DFT results

NbAl2 [Pmmn]
functional: r2SCAN
density: 4.812 g/cm³
mean distance to the nearest neighbour: 2.812 Å
lattice constant a: 3.430 Å
lattice constant b: 3.491 Å
lattice constant c: 8.464 Å
mean distance from the Nb site to its 12 nearest neighbours: 2.929 Å

AgCdInSe3 [Cm]
functional: PBEsol
remark: without LO-TO splitting
top optical phonon: 217 cm-1

HgCd2ZnTe4 [I-4]
functional: PBEsol
elastic constant C13: 37.00 GPa
elastic constant C33: 56.37 GPa
elastic constant C44: 22.46 GPa
Poisson's ratio (Hill average): 0.335
longitudinal speed of sound in a polycrystal: 3.192 km/s
transverse speed of sound in a polycrystal: 1.589 km/s

Rb2In4IClBr4 [Cmmm]
functional: mBEEF
volume: 41 Å³/atom

LiHg2GaTe4 [I-42m]
functional: PBEsol
hole mass (harmonic mean over directions): 0.138 m_e
shear modulus (Hill average): 13.19 GPa
Young's modulus (Hill average): 35.09 GPa
elastic constant C11: 45.80 GPa
elastic constant C12: 28.08 GPa

wurtzite AlN [P63mc], -1% uniaxial strain along [0001]
functional: PET-OMat-S (machine-learned potential)
lowest optical phonon at the zone centre (negative if imaginary): 234.1 cm⁻¹
mean lattice thermal conductivity at 300 K: 285.6 W/(m K)
lattice thermal conductivity across the c axis at 300 K: 292.1 W/(m K)
lattice thermal conductivity along the c axis at 300 K: 272.5 W/(m K)
mean lattice thermal conductivity at 300 K with a single isotope of each element: 285.9 W/(m K)
measured: unstrained AlN (P63mc): thermal conductivity 285 W/(m K) (295 K); unstrained AlN (wurtzite, P63mc): thermal conductivity 260 W/(m K)

LiN3 [R-3m]
functional: DD-PBE0
theoretical smallest direct gap: 7.376 eV

Rb2PtH4 [I4/mmm]
functional: HSE06
theoretical band gap: 3.6 eV